CsAg3S2 [R-3m]; r²SCAN; mass density: 4.17 g/cc; energy relative to competing phases: 31 meV/atom; E_coh per atom: 3.04 eV/atom
orthorhombic perovskite NdCuO3; r2SCAN linear response; energy width of the spin-wave dispersion from a linear-response (LR) calculation: 516 meV; Curie-Weiss temperature from linear response: -757 K; spin-wave velocity (linear response): 177.5 km s⁻¹; molecular-field Néel point from a linear-response calculation: 947 K
FeSb2 [Pnnm]; GGA-PBE; atomic volume: 20.3 Å³/atom [experimental value: volume = 20.32 Å³/atom (diffraction)]
NpNi4Zn [F-43m], element: H; r²SCAN; average binding energy E_b of H in the voids of the host lattice: 0.04 eV/atom; ΔV/V_0 on H insertion: 9.7 %; hydrogen uptake in atoms per formula unit: 2; energy of the H-filled structure relative to competing phases: 110 meV/atom; volume expansion per absorbed hydrogen atom: 3.9 Å3
LiTlTeCl6 [P312]; HSE; calculated energy band gap: 3.10 eV
Tl2OsSbO6 [Imm2]; r²SCAN; net magnetization: 0.00 Bohr magnetons per atom
Li3MoO4(OH) [R3m]; r2SCAN+rVV10; mass density: 2.36 g/cc; E_coh per atom: 4.85 eV/atom
K2BiAuO4 [P-1]; r²SCAN; mass density: 5.84 g/cc; energy relative to competing phases: 17 meV/atom; E_coh per atom: 3.53 eV/atom
potassium hexafluoroniobate [Fm-3m]; GW (G0W0 from r2SCAN); calculated energy band gap: 10.76 eV
PbBiCuFe2S6 [Cm]; r²SCAN; atomic volume: 21.7 Å³/atom
alpha-manganese tetrafluoride; r2SCAN+U (remark: the magnetic order is undecided); net magnetization: 0.00 Bohr magnetons per atom
Hf2SnSe5 [Pmmn]; HSE; calculated minimum direct band gap: 1.70 eV
Li2MnCl4 [I4/mmm]; r2SCAN+U+rVV10; net magnetization: 0.00 Bohr magnetons per atom
double perovskite Sr2NiIrO6 [P21/c]; GGA-PBE; atomic volume: 12.4 Å³/atom
UOF [P4/nmm]; r²SCAN; formation energy per atom: -3.57 eV/atom
MnCoRhGa [F-43m]; r²SCAN; largest site-resolved magnetic moment: 3.59 Bohr magnetons; net magnetization: 0.00 T; magnitude of the spin polarization at the Fermi level: 0.0 %; energy gain of the FM state over the most stable alternative spin configuration: -21 meV per magnetic atom [experimental value: MnCoRhGa (alloy, Fm-3m): saturation moment per atom = 0.8475 μB (5 K, SQUID magnetometry)]
Rb4Mn3Br12 [C2/m]; r2SCAN+U+rVV10; formation energy per atom: -1.45 eV/atom
RbCoO2 [I-42d]; r²SCAN; net magnetization: 0.00 Bohr magnetons per atom
CdSi2As2 [I41/amd]; r²SCAN; mass density: 4.53 g/cc; energy relative to competing phases: 86 meV/atom; E_coh per atom: 3.31 eV/atom; density of states at the Fermi energy: 0.11 per eV per atom
RbGaSnTe4 [I222]; the RPA on the volume (on PBEsol's orbitals); RPA equilibrium volume: 38.37 Å³/atom
B2AsP [P-4m2]; HSE; calculated minimum direct band gap: 1.71 eV
BaPtP [P-6m2]; r²SCAN; formation energy per atom: -1.19 eV/atom
PbAu2S2 [P21/c]; HSE; calculated energy band gap: 1.92 eV
Li4BeN2 [Pnnm]; GGA-PBE; atomic volume: 9.3 Å³/atom
Cs2HgI4 [P21/m]; HSE; calculated energy band gap: 2.96 eV
AgMg3AlS5 [Cm]; HSE; formation energy per atom: -1.22 eV/atom
K2ZnTe2 [I4/mmm]; r²SCAN; mass density: 2.99 g/cc; energy relative to competing phases: 137 meV/atom; E_coh per atom: 2.46 eV/atom
MnSe [P4/nmm]; r2SCAN+rVV10; atomic volume: 23.1 Å³/atom [experimental value: MnSe (P63mc): volume = 24.70 Å³/atom (diffraction)]
Ca3MoN4 [I-42m]; GGA-PBE; mass density: 3.30 g/cc; energy relative to competing phases: 14 meV/atom; E_coh per atom: 5.08 eV/atom
LiMnSi2O6 [C2/c]; r2SCAN+U+rVV10; calculated energy band gap: 1.35 eV
Mn2FeCl6 [Pnnm]; HSE06+D3; atomic volume: 21.1 Å³/atom
TiTa2Os3Si3 [Ima2]; GGA-PBE; mass density: 13.33 g/cc; E_coh per atom: 7.32 eV/atom; density of states at the Fermi energy: 0.62 per eV per atom